Crystal	Space group	Case	Method	Remark	Result	expt.
(0001)-oriented Ag2In3 surface	P-3m1	film thickness 5.8 Å	r2SCAN	-	⟨dNN⟩ 2.882 angstrom; slab thickness d between the centres of the outermost atoms 3.977 angstrom; shortest interatomic distance 2.862 angstrom	-
SnPtSe4	P2/m	sheet, 4 layers	rVV10	-	valence band maximum below the vacuum level 5.35 eV	-
(010)-oriented GaAl2P2As surface	Imm2	film thickness 11.8 Å	PBE+D3(BJ)	doubtful: it includes the strain energy of another functional's geometry	surface energy 1.21 J m-2	-
(100)-oriented tetragonal lanthanum oxychloride surface	-	film thickness 8.3 Å	PBE	-	surface energy 0.58 J m-2	-
(010)-oriented ordered Sn0.5Si0.5O2 surface	P21212	film thickness 9.8 Å	PBEsol	-	calculated band gap 1.89 eV	-
(001)-oriented lithium iron(III) oxide surface	I41/amd	film thickness 6.1 Å	PBEsol	-	surface energy 0.67 J m-2	-
ordered GaP0.8As0.2	Cm	-	PBE0@PBE	-	calculated direct band gap 2.698 eV	GaP0.8As0.2 (alloy, F-43m): smallest direct gap = 2.44 eV (polycrystal, 1e+17 carriers per cm³, 300 K, electroreflectance)
SrCaZrRuO6	I-4	-	r2SCAN	doubtful: it includes the strain energy of another functional's geometry	ΔHf -2.79 eV/atom	-
(010)-oriented Ta2CSe surface	Imm2	film thickness 4.8 Å	r2SCAN	-	D(E) averaged from about 0.2 eV below to about 0.2 eV above EF 0.670 states/eV per atom	-
ZrSSe	P3m1	-	PBE+D3(BJ)	-	calculated band gap 0.41 eV	ZrSSe (P-3m1): band gap = 1.46 eV (single crystal, n-type, approximate)
In2O3	-	(0001) film, about 10 Å thick, with Y for the outermost In	PBEsol	-	calculated direct band gap 2.091 eV	-
TiGe	P63/mmc	-	PBE	-	density of states at the Fermi energy 0.244 states/eV per atom; mean magnitude of the group velocity on the Fermi surface 3.394 10⁵ m/s	-
(0001)-oriented hexagonal tungsten disilicide surface	P6222	film thickness 4.4 Å	HSE06	-	work function Φ 4.22 eV	WSi2 (I4/mmm): work function = 4.7 eV (300 K)
ordered Ge0.25Si0.75	P3m1	neutral Si-on-Ge antisite defect (Si_Ge), 36-atom simulation cell, Ge-rich chemical potentials	rSCAN	doubtful: it includes the strain energy of another functional's geometry	defect formation enthalpy ΔHf -0.11 eV	-
α-germanium selenide	Pnma	-	PET-MAD-S 1.6 (machine-learned potential)	doubtful: it includes the strain energy of another functional's geometry	ΔHf -0.18 eV/atom	formation enthalpy = -50.3 kJ/mol, or -0.261 eV/atom (298.15 K, fluorine combustion calorimetry)
Fe3Ga	-	slab model of the (111) surface, thickness ≈ 8 Å, Pt substituted for the outermost Fe	LDA	-	work function Φ 5.13 eV	-
TiMoS2Se2	P-6m2	neutral S-on-Mo antisite defect (S_Mo), cell size N_atoms = 24	PBE+D3(BJ)	-	average outward movement of the atoms coordinating the defect site 0.057 angstrom; largest displacement of a host atom 0.112 angstrom	-
CaF2	Fm-3m	(111) surface, 9.4 Å film	PBE	-	surface energy 0.41 J m-2	surface energy = 0.45 J/m² (single crystal, (111) face, low temperature, cleavage)
ordered Hf0.75Zr0.25N	I4/mmm	neutral C in an interstitial position (C_i), 32-atom simulation cell, with respect to the elemental phases	PBE	-	defect formation enthalpy ΔHf 4.26 eV	-
K2SBr3I3	R3m	-	LDA	-	atomic volume 32.0 A^3/atom	-
fluorite CdF2	Fm-3m	(111) surface, 19.0 Å film	PW91	-	calculated band gap 3.01 eV	bulk CdF2 (Fm-3m): band gap = 8.0 eV (approximate value)
ordered Sn0.5Si4.5C	Cm	-	rev-vdW-DF2	doubtful: it includes the strain energy of another functional's geometry	ΔHf 0.38 eV/atom	-
Si2C	C2221	-	r2SCAN	-	atomic volume 12.3 A^3/atom	-
tin monoxide	Pmn21	ultrathin sheet, 2L	optB88-vdW	-	cleaving energy 0.40 J m-2	-
Hg5STe4	R3m	Cl substituting for Te (site 3 of 4), 8.33% Cl	PBEsol	doubtful	D(E) averaged from about 0.4 eV below to about 0.4 eV above EF 0.093 states/eV per atom	-
ScInAl2As4	P3m1	Hg atom occupying an Al lattice site (Hg_Al) (site 2 of 4), 25% Hg-doped	LDA	-	calculated ε(lowest unoccupied) − ε(highest occupied) 0.000 eV	-
(001)-oriented FeCo2 surface	Cmcm	film thickness 10.2 Å	PBEsol	-	magnetization M 1.91 μB per atom	-
K4MnZnTe4	I222	-	HSE06	-	magnetization M 0.50 μB per atom	-
ordered InP0.2As0.8	Cm	neutral In-site vacancy (V_In) (site 2 of 5), cell size N_atoms = 30	r2SCAN	-	average outward movement of the atoms coordinating the defect site -0.264 angstrom; largest displacement of a host atom 0.321 angstrom	-
ordered Ta0.5Nb0.5C	R-3m	neutral H in an interstitial position (H_i), 28-atom simulation cell, with respect to the elemental phases	PBEsol	-	defect formation enthalpy ΔHf 1.64 eV	-
SrAgNiAs2	I-4m2	-	PBEsol	-	unit-cell parameter a 4.255 angstrom; c lattice constant 10.57 angstrom; density 7.010 g/cm³; ⟨dNN⟩ 2.670 angstrom; shortest interatomic distance 2.519 angstrom	-
wurtzite GaN	P63mc	(10-10) surface, 5.6 Å film	PBE+D3	-	electron affinity 3.72 eV	electron affinity = 4.06 eV ((10-10) face, scanning tunnelling spectroscopy in vacuum)